Crystal & Space group & Method & Calculated band gap [eV] & lab value \\
\hline
ScYBa$_{3}$S$_{6}$ & #167 & HSE06 & 3.03 & - \\
AuSc$_{4}$GeC$_{2}$ & #187 & r2SCAN & 0.00 & - \\
Ag$_{3}$SbS$_{4}$ & #121 & HSE06 & 1.16 & - \\
C$_{10}$H$_{10}$AgClN$_{4}$O$_{4}$S & #18 & HSE06 & 3.99 & - \\
Ir$_{19}$Mg$_{10}$B$_{16}$ & #217 & r2SCAN & 0.00 & band gap = 0 eV (a metal, no gap) \\
C$_{8}$H$_{13}$ClN$_{4}$O$_{3}$ & #5 & HSE06 & 5.80 & - \\
lithium trisilicate & #57 & HSE06 & 7.19 & - \\
Ir$_{2}$LaGe$_{2}$ & #139 & r2SCAN & 0.00 & Ir2LaGe2 (P4/nmm): band gap = 0 eV (a metal, no gap) \\
URb$_{2}$I$_{4}$Br$_{2}$ & #12 & HSE06 & 2.60 & - \\
K2PdBr4F2 & C2/m & r2SCAN+rVV10 & 0.67 & - \\
SnCdAsP & #9 & GW (G0W0@r2SCAN) & 0.64 & - \\
C$_{5}$H$_{6}$NO$_{7}$V$_{3}$ & #4 & HSE06 & 3.04 & - \\
EuBa$_{8}$B$_{6}$N$_{12}$ & #221 & HSE06 & 1.94 & - \\
Al$_{4}$CuPd$_{2}$ & #123 & r2SCAN & 0.00 & - \\
Bi$_{2}$CoY$_{5}$ & #62 & r2SCAN+rVV10 & 0.00 & - \\
Ga$_{4}$CaO$_{7}$ & #15 & HSE06 & 4.48 & - \\
HfIr4Zn2Sn & P4/mmm & HSE06 & 0.00 & - \\
NaSnHPO$_{4}$F & #62 & HSE06 & 4.53 & - \\
C$_{16}$H$_{14}$CoN$_{2}$O$_{5}$ & #2 & HSE06 & 3.23 & - \\
elemental silicon & #55 & HSE06 & 1.50 & Si (Fd-3m): band gap = 1.17 eV (0 K) \\
V$_{2}$BiYO$_{8}$ & #119 & HSE06 & 4.05 & Bi0.5Y0.5VO4 (alloy, I41/amd): band gap = 2.7 eV (diffuse reflectance onset) \\
Na2Mg5(PO4)4 & P-1 & HSE06 & 7.02 & - \\
Pb$_{2}$Rb$_{2}$O$_{3}$ & #199 & HSE06 & 2.55 & - \\
Cs3KCr2Br9 & P-3m1 & HSE06 & 0.45 & - \\
AgI$_{2}$ & #2 & HSE06 & 1.50 & - \\
BiSc$_{2}$P & #166 & HSE06 & 0.00 & - \\
HfK$_{2}$Sb$_{2}$O$_{6}$ & #164 & HSE06 & 3.97 & - \\
BiAc$_{2}$K$_{3}$Se$_{6}$ & #12 & HSE06 & 3.54 & - \\
Ag6BrF7 & R3 & HSE06 & 0.27 & - \\
U$_{2}$BaLi$_{2}$S$_{7}$ & #139 & HSE06 & 2.02 & - \\
ZrLa$_{2}$Se$_{5}$ & #62 & HSE06 & 1.42 & - \\
RbK4At5 & Immm & r2SCAN+rVV10 & 3.55 & - \\